With PET-MAD-S 1.6 (machine-learned potential), we obtain for ordered InP0.5Sb0.5 (No. 156) a frequency of the lowest Γ-point optical mode (negative values denote imaginary frequencies) of 25.23 1/cm.
With BEEF-vdW, we obtain for Li2SnGeSe3S (No. 8) (-1.6% biaxial strain in the (100) plane) a cell volume per atom of 24.5 A^3/atom.
With HISS+SOC, we obtain for CdBeZn2S4 (No. 156) a theoretical band gap of 3.42 eV.
Calculations on CaZnSi2N4 (I-4) with r2SCAN+D4 yield a cell volume per atom of 11.1 A^3/atom.
With DFT-LDA, we obtain for GaBNSb (P3m1) (+3.6% biaxial strain in the (0001) plane) a density of states within about 0.2 eV of the Fermi energy of 0.141 states/eV per atom, a strain energy E_s of 32.03 meV per atom and an average of the two in-plane principal stresses (tension taken as positive) of 9.093 GPa.
With PBEsol+SOC, we obtain for IrNi (Pm-3m) a density of states within about 0.2 eV of the Fermi energy of 1.216 states/eV per atom.
With DFT-LDA, we obtain for InAl4P4Sb (No. 160) a Debye temperature derived from elastic moduli of 403.1 K.
Calculations on ZnLaPt (No. 129) with MACE-MPA-0 (machine-learned potential) yield a cell volume per atom of 22.0 A^3/atom.
As measured, unstrained Mg3N2 (Ia-3) has a band gap of 2.8 eV. Calculations on Mg3N2 (No. 194) (+1% biaxial strain in the (0001) plane) with HSE06 hybrid DFT yield a theoretical band gap of 2.50 eV.
As measured, Mg2SiO4 (Fd-3m) has a volume of 9.36 Å³/atom (diffraction). With GAM, we obtain for spinel Mg2SiO4 a cell volume per atom of 9.6 A^3/atom.
With GGA-PBEsol, we obtain for In3P2As (No. 164) (+1% uniaxial strain along [0001], other dimensions held) a resistivity ρ at 300 K of 31.8 uOhm cm.
Calculations on Ta6PdSb (No. 200) with GGA-PBEsol yield a frequency of the lowest Γ-point optical mode (negative values denote imaginary frequencies) of 42.18 1/cm.
Calculations on ordered In0.75Al0.25 (No. 65) with r2SCAN meta-GGA (remark: doubtful) yield a Fermi velocity averaged over the Fermi surface of 12.53 10⁵ m/s.
With HSE06 hybrid DFT, we obtain for Ba2Tl2O5 (Ima2) a theoretical band gap of 0.00 eV.
Calculations on Na3SbSe4 (No. 121) with HSE06 hybrid DFT yield a theoretical smallest valence-to-conduction band gap at the same k-point of 2.684 eV.
Calculations on InAl3As3Sb (No. 156) with LAK yield a reciprocal of the direction-averaged inverse hole effective mass of 0.253 mₑ.
Calculations on Nb2Mo2CN3 (No. 10) with GGA-PBEsol yield a density of states within about 0.2 eV of the Fermi energy of 0.272 states/eV per atom, an arithmetic mean of the Voigt and Reuss shear moduli of 208.9 GPa, an E_Hill of 524.2 GPa, a Poisson's ratio (Voigt–Reuss–Hill average) of 0.254, a speed of sound (longitudinal, polycrystalline) of 8.482 km s⁻¹ and a transverse elastic wave velocity in the polycrystal of 4.868 km s⁻¹.
Calculations on KAgTe (No. 194) with HSE06 hybrid DFT yield a theoretical band gap of 1.30 eV.
With r2SCAN+D3(BJ)-ATM+SOC, we obtain for ordered Cd0.625Hg0.375S (No. 156) (-3% biaxial strain in the (0001) plane) a cell volume per atom of 24.4 A^3/atom.
Calculations on MgY2S3 (No. 164) with r2SCAN meta-GGA yield a cell volume per atom of 20.1 A^3/atom.
Calculations on Ba2SeH2 (No. 164) (at 4 GPa) with r2SCAN meta-GGA yield a static relative permittivity of 9.0.
Calculations on scheelite-type PbWO4 (No. 88) (started as C2/c) with r2SCAN meta-GGA yield a total-energy difference E − E_I41/a of 0.000 meV per atom.
Calculations on SnGe2S5Te (No. 1) (on the lattice of Hf2SnS5Te) with optB86b-vdW yield a theoretical band gap of 0.27 eV.
With r2SCAN meta-GGA, we obtain for Co2NiCu3Sn6 (No. 148) a cell volume per atom of 17.6 A^3/atom.